1. orthorhombic La2CoO4: WC density of states within about 0.4 eV of the Fermi level 0.377 states/eV per atom, spin polarisation near the Fermi level -62.29 %, largest spin moment on one atom 1.967 μB; vs observed: ordered moment = 2.9 μB (for Co)
2. MgCu3Zn2 (10-10) surface (P6_3/mmc, no. 194), 3.6 Å film: r2SCAN meta-GGA mean distance to the nearest neighbour 2.456 Å, distance between the film's outermost nuclei 2.311 Å, shortest distance between two atoms 2.371 Å
3. Ag2In2STe3 (C2, no. 5), oxygen-for-sulfur substitution (O_S), 1 in 4: HSE06 hybrid DFT (remark: doubtful: it includes the strain energy of another functional's geometry) substitution energy -0.22 eV
4. A15 V3Pd, molybdenum-for-vanadium substitution (Mo_V), 8.33% Mo: HSE06 hybrid DFT density of states within about 0.4 eV of the Fermi level 0.815 states/eV per atom
5. TlPS3 (Immm, no. 71): HSE06 hybrid DFT volume 27.2 Å³/atom; vs observed: volume = 24.65 Å³/atom (diffraction)
6. Sr2Au3Ag (Cm), (010) surface, 7.1 Å film: HSE06 hybrid DFT work function 3.41 eV
7. luzonite Cu3AsS4, cadmium-for-arsenic substitution (Cd_As), 1 in 4: TM density of states within about 0.4 eV of the Fermi level 0.449 states/eV per atom
8. Mg3HfNi4 (110) surface (P4/mmm, no. 123), 4.3 Å film: DFT (PBEsol) work function 3.68 eV
9. TiGeO4 (P2/c, no. 13), erbium-for-titanium substitution (Er_Ti), 1 in 4: r2SCAN meta-GGA calculated widest gap near the Fermi level 1.331 eV, calculated gap between filled and empty levels 0.000 eV
10. Ba2SrAu3In9 (Fmm2): r2SCAN meta-GGA volume 27.4 Å³/atom
11. Y2SiMoO8 (C2, no. 5), neutral molybdenum interstitial (Mo_i), 24-atom cell: r2SCAN meta-GGA (remark: doubtful: the moment doesn't fit the electron count, so bands are partly filled on this k-mesh) net spin moment of the cell 0.817 μB, largest spin moment on one atom 0.880 μB
12. Sc2MnNi3 (P6_3/mmc, no. 194): DFT (PBEsol) net moment 0.47 μB/atom
13. Sc2TiRh3 (101) surface (P4/mmm, no. 123), 11.9 Å film: DFT (PBEsol) density of states within about 0.2 eV of the Fermi level 0.778 states/eV per atom
14. MoCo3 (100) surface (Pmmn, no. 59), 6.0 Å film: optPBE-vdW net moment 0.51 μB/atom
15. La4As3Se (P2/c), neutral Se vacancy, 32-atom cell, from the pure elements: HSE06 hybrid DFT (remark: doubtful: it includes the strain energy of another functional's geometry) defect formation energy 4.99 eV
16. Cs2Te3 (Immm), (100) surface, 4.4 Å film: DFT-LDA calculated band gap 0.87 eV
17. Bi3SbO2S4 (Cm, no. 8): WC mean electron mass 0.25 m_e
18. KNaCd2Sb2 (P-3m1, no. 164): HSE06 hybrid DFT calculated smallest direct gap 0.550 eV
19. Hf3Ir2RhAl3 (P-62m, no. 189): r2SCAN meta-GGA lattice constant a 7.179 Å, lattice constant c 3.410 Å, density 12.04 g/cm³, mean distance to the nearest neighbour 2.644 Å, shortest distance between two atoms 2.522 Å
20. BaMnS2O8 (P321, no. 150), neutral oxygen interstitial (O_i), 36-atom cell, from the pure elements: r2SCAN meta-GGA defect formation energy 2.16 eV
21. AuInTe2 (Pccm, no. 49), nanosheet, 1 layer: PBEsol+D4 ionization energy 5.45 eV
22. Mg2Zr2Cd (I4/mmm): DFT-LDA density of states within about 0.4 eV of the Fermi level 0.887 states/eV per atom
23. BaPb3Cu4Te8 (I4mm, no. 107): r2SCAN meta-GGA energy of formation -0.41 eV/atom
24. MgAl2O4 (Cmcm, no. 63), tungsten-for-magnesium substitution (W_Mg), 1 in 6: B1WC calculated widest gap near the Fermi level 3.880 eV, calculated gap between filled and empty levels 1.840 eV, net spin moment of the cell 2 μB, largest spin moment on one atom 1.439 μB
25. Ba3Sr3AgZn2 (P31m, no. 157), indium-for-zinc substitution (In_Zn), 1 in 6: r2SCAN meta-GGA substitution energy -0.96 eV
26. In3Ga2P4Sb (P1, no. 1), neutral gallium on the indium site (Ga_In) (site 1 of 3), 40-atom cell: DFT (PBEsol) calculated widest gap near the Fermi level 0.273 eV, calculated gap between filled and empty levels 0.273 eV
27. Pt3Pd13 (Amm2, no. 38): HSE06 hybrid DFT density of states within about 0.4 eV of the Fermi level 1.232 states/eV per atom
28. SrCd2As2 (P-3m1, no. 164): SCAN0 calculated band gap 1.76 eV
29. LaYCo2 (C2, no. 5): SCAN+rVV10 density of states within about 0.4 eV of the Fermi level 1.107 states/eV per atom
30. RhPd3Te6 (R3), Ni substituting for Pd (site 2 of 3), 1 in 12: r2SCAN meta-GGA (remark: doubtful) density of states within about 0.4 eV of the Fermi level 0.469 states/eV per atom
31. In2GaP2As (100) surface (I-4m2, no. 119), 6.1 Å film: DFT (PBEsol) electron affinity 4.83 eV
32. LiBaBi (100) surface (P4/nmm, no. 129), 7.5 Å film: r2SCAN meta-GGA (remark: doubtful: it includes the strain energy of another functional's geometry) surface energy 0.58 J/m2